Formula  Symmetry  Case  Method  Remark  Result  experiment
Ca2CN2Cl2  No. 12  -  N12  -  cell volume per atom 17.9 A^3/atom  -
MgBe2ZnSe3S  No. 8  -  r²SCAN  -  ρ 3.937 g/cc; average nearest-neighbor distance 2.266 Å; lattice parameter a 7.611 Å; unit cell dimension b 7.554 Å; length of lattice vector c 5.527 Å; interaxial angle β in the conventional cell 90.32 degrees  -
PtPd2  No. 63  -1.5% uniaxial deformation along [001]  PET-OMat-S (machine-learned potential)  -  cell volume per atom 15.3 A^3/atom  -
Sn3Ge8Pb  P3m1  -  HISS  -  cell volume per atom 26.7 A^3/atom  -
TlAlCl2F4  C2/m  -  r²SCAN  -  lowest optical phonon frequency at Γ (imaginary shown as negative) 86.99 cm⁻¹; orientationally averaged electronic relative permittivity εr,∞ 2.994; long-wavelength index of refraction (isotropic average) 1.730  -
Co2Si2Ge  No. 164  -  SCAN  -  formation enthalpy -0.27 eV atom⁻¹  -
Sc2HfSe4  No. 65  fixed Sc2HfS4 cell  r²SCAN  -  electronic DOS in a window of about ±0.2 eV centered on the Fermi energy 0.409 states/eV per atom  -
CoAg5  No. 123  -  EAM (force field)  -  lowest optical phonon frequency at Γ (imaginary shown as negative) 58.50 cm⁻¹  -
TaTi5C6  P-3m1  -  r²SCAN  -  calculated band gap 0.00 eV  -
Mg2Cd4SeTe5  P3m1  -  r²SCAN  -  cell volume per atom 33.6 A^3/atom  -
LiAg2SO4F  No. 111  -  r²SCAN  -  formation enthalpy -1.39 eV atom⁻¹  -
BaCuBSe3  No. 12  -  r²SCAN  -  formation enthalpy -0.89 eV atom⁻¹  -
Ca3SeTe2  No. 71  -  rev-vdW-DF2  -  K0 44 GPa  -
Ga2Al4P3As3  No. 115  -  DFT-LDA  -  direction-averaged hole mass mh (harmonic mean) 0.257 m0  -
YZr3N4  No. 65  -  rMS-RPBEl  -  electronic DOS in a window of about ±0.2 eV centered on the Fermi energy 0.268 states/eV per atom  -
BeCd2O3  Imm2  on the lattice of BeMg2O3  r²SCAN  doubtful  orientationally averaged electronic relative permittivity εr,∞ 4.598; long-wavelength index of refraction (isotropic average) 2.144  -
NbCo2  Immm  -  GGA-PBEsol  -  electronic DOS in a window of about ±0.4 eV centered on the Fermi energy 1.337 states/eV per atom; spin polarization around the Fermi energy -36.96 %; maximum phonon frequency at Γ (simulation cell) 281.6 cm⁻¹; maximum spin magnetic moment on a single atom 0.876 μ_B  -
NbSi  No. 63  -  PBEsol+DMFT  -  largest long-lived d-shell local moment in the paramagnetic state 0.087 μ_B; maximum equal-time d-shell moment 1.723 μ_B; mass enhancement m*/m 1.093  -
PtPd2Al  No. 123  -  GGA-PBEsol  -  Debye temperature from elastic wave velocities 338.9 K  -
AcHgO6I  No. 149  +3% (10-10) biaxial strain  HSE  -  calculated band gap 2.96 eV  -
RuCu  No. 38  -  optPBE-vdW  -  cell volume per atom 13.1 A^3/atom  -
Sc2In2Al3N7  R3m  -  r²SCAN  -  lowest optical phonon frequency at Γ (imaginary shown as negative) 74.68 cm⁻¹; average lattice thermal conductivity at room temperature 8.255 W/m-K; phonon thermal conductivity κph in the plane normal to c at room temperature 9.106 W/m-K; lattice thermal conductivity (κxx + κyy + κzz)/3 at room temperature with one isotope per element 8.260 W/m-K  -
In5GaSe6  No. 8  -  DFT-LDA  -  me* 0.13 m0  -
TiPdGe  P-62m  -  HSE03  -  cell volume per atom 15.5 A^3/atom  volume 15.52 Å³/atom (293 K, diffraction)